As measured, Ga4SnSe7 (Pc) has a = 7.577, b = 6.666, c = 13.023 Å (293 K, X-ray diffraction, on the paper's own axes) and a density of 5.009 g/cm³ (monoclinic, single crystal, X-ray density). When Ga₄SnSe₇ (Pc) is calculated with r²SCAN, the a is 7.646 Å, the b-axis length is 6.745 Å, the c-axis lattice parameter is 13.15 Å, the volumetric mass density is 4.852 g cm⁻³, the average nearest-neighbor distance ⟨d_NN⟩ is 2.428 Å and the cell angle beta (conventional cell) is 106.5 deg.

We ran GGA-PBEsol on Ag₃Ca₃PAs₂ (P6̄) (-1.2% biaxial strain parallel to (0001)) and found that its a is 6.952 Å, its c-axis lattice parameter is 4.256 Å, its volumetric mass density is 5.822 g cm⁻³, its average nearest-neighbor distance ⟨d_NN⟩ is 2.730 Å, its d_min(Ca–first shell) is 2.905 Å and its maximum first-shell Ca–neighbour separation r_max is 3.646 Å.

Measurements on Hf0.5Ti0.5O2 (Pbcn) find a density of 7.21 g/cm³. When ordered Hf₀.₅Ti₀.₅O₂ (C2/m) is calculated with r²SCAN, the a is 12.63 Å, the b-axis length is 3.851 Å, the c-axis lattice parameter is 6.763 Å, the volumetric mass density is 6.122 g cm⁻³, the average nearest-neighbor distance ⟨d_NN⟩ is 1.903 Å and the cell angle beta (conventional cell) is 106.7 deg.

We ran GGA-PBEsol on TaNbAsP (Imm2) (-3% biaxial strain in the (010) plane) and found that its a is 3.259 Å, its b-axis length is 3.490 Å, its c-axis lattice parameter is 11.12 Å, its volumetric mass density is 9.970 g cm⁻³, its average nearest-neighbor distance ⟨d_NN⟩ is 2.513 Å and its d_min(P–first shell) is 2.474 Å.

When ordered SrZr₀.₅Ti₀.₅O₃ (I4/m) is calculated with r²SCAN, the a is 5.651 Å, the c-axis lattice parameter is 8.113 Å, the volumetric mass density is 5.260 g cm⁻³, the average nearest-neighbor distance ⟨d_NN⟩ is 2.111 Å, the d_min(Ti–first shell) is 1.967 Å and the maximum first-shell Ti–neighbour separation r_max is 1.971 Å.

When Sn₂Cu₃Ag₃ (Pmm2) (-0.5% biaxial strain parallel to (001)) is calculated with GGA-PBEsol, the a is 4.509 Å, the b-axis length is 5.735 Å, the c-axis lattice parameter is 4.974 Å, the volumetric mass density is 9.704 g cm⁻³, the average nearest-neighbor distance ⟨d_NN⟩ is 2.735 Å and the d_min(Cu–first shell) is 2.691 Å.

We ran GGA-PBEsol on Cu₂AuAgLa₄Se₈ (P2) (+3% strain applied along the [010] axis) and found that its a is 7.551 Å, its b-axis length is 6.628 Å, its c-axis lattice parameter is 7.553 Å, its volumetric mass density is 7.114 g cm⁻³, its average nearest-neighbor distance ⟨d_NN⟩ is 2.601 Å and its d_min(Cu–first shell) is 2.394 Å.

We ran r²SCAN on CdZn2Te3 (C2221) (+0.75% biaxial strain in the (100) plane) and found that its a is 6.224 Å, its b-axis length is 18.86 Å, its c-axis lattice parameter is 6.301 Å, its volumetric mass density is 5.620 g cm⁻³, its average nearest-neighbor distance ⟨d_NN⟩ is 2.687 Å and its d_min(Zn–first shell) is 2.655 Å.

We ran GGA-PBEsol on K3Na3Cu6As4 (Cm) (-0.75% biaxial strain in the (001) plane) and found that its a is 13.70 Å, its b-axis length is 5.412 Å, its c-axis lattice parameter is 9.499 Å, its volumetric mass density is 4.193 g cm⁻³, its average nearest-neighbor distance ⟨d_NN⟩ is 2.675 Å and its d_min(Na–first shell) is 3.103 Å.

As measured, SnSr2S4 (Ama2) has a = 9.977, b = 10.311, c = 7.243 Å (powder X-ray diffraction, on the paper's own axes). As measured, SnSr2S4 (orthorhombic) has a density of 3.76 g/cm³ (calculated from X-ray cell). We ran r²SCAN on SnSr₂S₄ (Ama2) and found that its a is 10.05 Å, its b-axis length is 10.43 Å, its c-axis lattice parameter is 7.303 Å, its volumetric mass density is 3.663 g cm⁻³, its average nearest-neighbor distance ⟨d_NN⟩ is 2.547 Å and its d_min(S–first shell) is 2.394 Å.

When TaSbO₅ (I4mm) (at 2 GPa) is calculated with r²SCAN, the a is 5.278 Å, the c-axis lattice parameter is 9.123 Å, the volumetric mass density is 5.001 g cm⁻³, the average nearest-neighbor distance ⟨d_NN⟩ is 1.887 Å, the d_min(Sb–first shell) is 1.903 Å and the maximum first-shell Sb–neighbour separation r_max is 1.904 Å.

We ran LDA on MoFe2Al (Fm-3m) and found that its a is 5.732 Å, its volumetric mass density is 8.276 g cm⁻³ and its average nearest-neighbor distance ⟨d_NN⟩ is 2.482 Å.

We ran GGA-PBEsol on NbLaPb₂O₆ (Pmm2) (-2% strain applied along the [001] axis) and found that its a is 3.977 Å, its b-axis length is 7.981 Å, its c-axis lattice parameter is 5.344 Å, its volumetric mass density is 7.266 g cm⁻³, its average nearest-neighbor distance ⟨d_NN⟩ is 2.078 Å and its d_min(Pb–first shell) is 2.300 Å.

When ordered SnS₁.₇₅Se₀.₂₅ (R3m) is calculated with GGA-PBEsol, the a is 7.394 Å, the c-axis lattice parameter is 17.90 Å, the volumetric mass density is 4.574 g cm⁻³, the average nearest-neighbor distance ⟨d_NN⟩ is 2.583 Å, the d_min(Se–first shell) is 2.689 Å and the maximum first-shell Se–neighbour separation r_max is 2.689 Å.

We ran r²SCAN on Nb₃HfO₈ (Immm) and found that its a is 6.056 Å, its b-axis length is 6.815 Å, its c-axis lattice parameter is 6.965 Å, its volumetric mass density is 6.761 g cm⁻³, its average nearest-neighbor distance ⟨d_NN⟩ is 2.022 Å and its d_min(Hf–first shell) is 2.087 Å.

We ran GGA-PBEsol on Mg₂Li₂CO (R3m) (at 6 GPa) and found that its a is 3.597 Å, its c-axis lattice parameter is 16.95 Å, its volumetric mass density is 2.373 g cm⁻³, its average nearest-neighbor distance ⟨d_NN⟩ is 2.107 Å, its d_min(C–first shell) is 2.014 Å and its maximum first-shell C–neighbour separation r_max is 2.161 Å.

In the lab, TaBiO4 (phase not stated) shows a density of 9.149 g/cm³ (from XRD lattice parameters). When TaBiO₄ (Cmc2₁) is calculated with GGA-PBE, the a is 3.944 Å, the b-axis length is 15.52 Å, the c-axis lattice parameter is 5.699 Å, the volumetric mass density is 8.644 g cm⁻³, the average nearest-neighbor distance ⟨d_NN⟩ is 2.040 Å and the d_min(O–first shell) is 1.893 Å.

When Al3B5N8 (C2) (+1.5% biaxial strain in the (100) plane) is calculated with rev-vdW-DF2, the a is 11.08 Å, the b-axis length is 4.732 Å, the c-axis lattice parameter is 5.555 Å, the volumetric mass density is 2.889 g cm⁻³, the average nearest-neighbor distance ⟨d_NN⟩ is 1.552 Å and the d_min(B–first shell) is 1.457 Å.

We ran rev-vdW-DF2 on AlB₂N₃ (Cm) (at 6 GPa) and found that its a is 4.621 Å, its b-axis length is 7.907 Å, its c-axis lattice parameter is 3.119 Å, its volumetric mass density is 2.898 g cm⁻³, its average nearest-neighbor distance ⟨d_NN⟩ is 1.513 Å and its d_min(Al–first shell) is 1.824 Å.

Measurements on Si3N4 (hexagonal) at ambient pressure find a density of 3180 kg/m³, or 3.18 g/cm³. When willemite-II Si₃N₄ (at 16 GPa) is calculated with GGA-PBEsol, the a is 6.338 Å, the volumetric mass density is 3.660 g cm⁻³, the average nearest-neighbor distance ⟨d_NN⟩ is 1.718 Å, the d_min(N–first shell) is 1.718 Å, the maximum first-shell N–neighbour separation r_max is 1.718 Å and the ΔV/V is -5.428 %.

We ran GGA-PBE on Ga₃N₂As (I4̄m2) and found that its a is 3.507 Å, its c-axis lattice parameter is 14.75 Å, its volumetric mass density is 5.712 g cm⁻³, its average nearest-neighbor distance ⟨d_NN⟩ is 2.094 Å, its d_min(Ga–first shell) is 2.028 Å and its maximum first-shell Ga–neighbour separation r_max is 2.050 Å.

We ran LDA on Ni₈CoFe₃ (P2/m) (+1.5% biaxial strain parallel to (010)) and found that its a is 4.953 Å, its b-axis length is 3.373 Å, its c-axis lattice parameter is 7.808 Å, its volumetric mass density is 9.310 g cm⁻³, its average nearest-neighbor distance ⟨d_NN⟩ is 2.421 Å and its d_min(Ni–first shell) is 2.421 Å.

Experiment gives unstrained ZrSe2 (P-3m1) a = 3.771, c = 6.129 Å and a density of 5.47 g/cm³. When ZrSe₂ (P3̄m1) (-1% strain applied along the [11̄00] axis) is calculated with PBE+D3(BJ), the a is 3.707 Å, the c-axis lattice parameter is 6.024 Å, the volumetric mass density is 5.735 g cm⁻³, the average nearest-neighbor distance ⟨d_NN⟩ is 2.674 Å, the d_min(Se–first shell) is 2.674 Å and the maximum first-shell Se–neighbour separation r_max is 2.681 Å.

As measured, GaY3O6 (Cmc21) has a = 8.843, b = 11.098, c = 5.398 Å (powder, 295 K, X-ray diffraction, on the paper's own axes). When GaY₃O₆ (Cmc2₁) (+1% strain applied along the [001] axis) is calculated with GGA-PBEsol, the a is 8.769 Å, the b-axis length is 11.00 Å, the c-axis lattice parameter is 5.433 Å, the volumetric mass density is 5.482 g cm⁻³, the average nearest-neighbor distance ⟨d_NN⟩ is 2.033 Å and the d_min(Ga–first shell) is 1.844 Å.

We ran LDA on CoFeB (Ima2) (-0.75% biaxial strain parallel to (001)) and found that its a is 4.077 Å, its b-axis length is 4.884 Å, its c-axis lattice parameter is 4.951 Å, its volumetric mass density is 8.460 g cm⁻³, its average nearest-neighbor distance ⟨d_NN⟩ is 2.078 Å and its d_min(Co–first shell) is 2.092 Å.

We ran PBE+U on Al₃FeO₆ (Pc) and found that its a is 5.255 Å, its b-axis length is 4.892 Å, its c-axis lattice parameter is 7.177 Å and its cell angle beta (conventional cell) is 95.60 deg.

Measurements on unstrained RbYS2 (R-3m) find a = 4.044 Å (X-ray diffraction). When RbYS2 (R-3m) (+1% biaxial strain in the (11-20) plane) is calculated with GGA-PBE, the a is 4.105 Å, the c-axis lattice parameter is 23.26 Å, the volumetric mass density is 3.527 g cm⁻³, the average nearest-neighbor distance ⟨d_NN⟩ is 2.924 Å, the d_min(S–first shell) is 2.779 Å and the maximum first-shell S–neighbour separation r_max is 2.797 Å.

We ran r²SCAN on Al₃As₂Sb (I4̄m2) (+1.5% strain applied along the [001] axis) and found that its a is 4.116 Å, its c-axis lattice parameter is 17.77 Å, its volumetric mass density is 3.889 g cm⁻³, its average nearest-neighbor distance ⟨d_NN⟩ is 2.514 Å, its d_min(Sb–first shell) is 2.629 Å and its maximum first-shell Sb–neighbour separation r_max is 2.629 Å.

Measurements on CuAlCr4S8 (F-43m) find a = 9.903 Å (cubic breathing pyrochlore (A-site ordered spinel), 25 K, powder XRD). When CuAlCr4S8 (F-43m) is calculated with GGA-PBE, the a is 9.964 Å, the volumetric mass density is 3.727 g cm⁻³ and the average nearest-neighbor distance ⟨d_NN⟩ is 2.322 Å.

We ran GGA-PBEsol on ordered Mg₀.₅Zn₀.₅Se (P3m1) and found that its a is 4.086 Å, its c-axis lattice parameter is 6.712 Å, its volumetric mass density is 4.238 g cm⁻³, its average nearest-neighbor distance ⟨d_NN⟩ is 2.475 Å, its d_min(Mg–first shell) is 2.528 Å and its maximum first-shell Mg–neighbour separation r_max is 2.583 Å.

When ordered W₀.₅Mo₀.₅B₂ (P6̄m2) is calculated with GGA-PBE, the a is 3.021 Å, the c-axis lattice parameter is 14.01 Å, the volumetric mass density is 9.687 g cm⁻³ and the average nearest-neighbor distance ⟨d_NN⟩ is 1.941 Å.

When ordered Sn₀.₅Ge₀.₅S₁.₇₅Se₀.₂₅ (P3m1) is calculated with PBE+D3(BJ), the a is 3.562 Å, the c-axis lattice parameter is 23.21 Å, the volumetric mass density is 4.466 g cm⁻³, the average nearest-neighbor distance ⟨d_NN⟩ is 2.518 Å, the d_min(Sn–first shell) is 2.554 Å and the maximum first-shell Sn–neighbour separation r_max is 2.665 Å.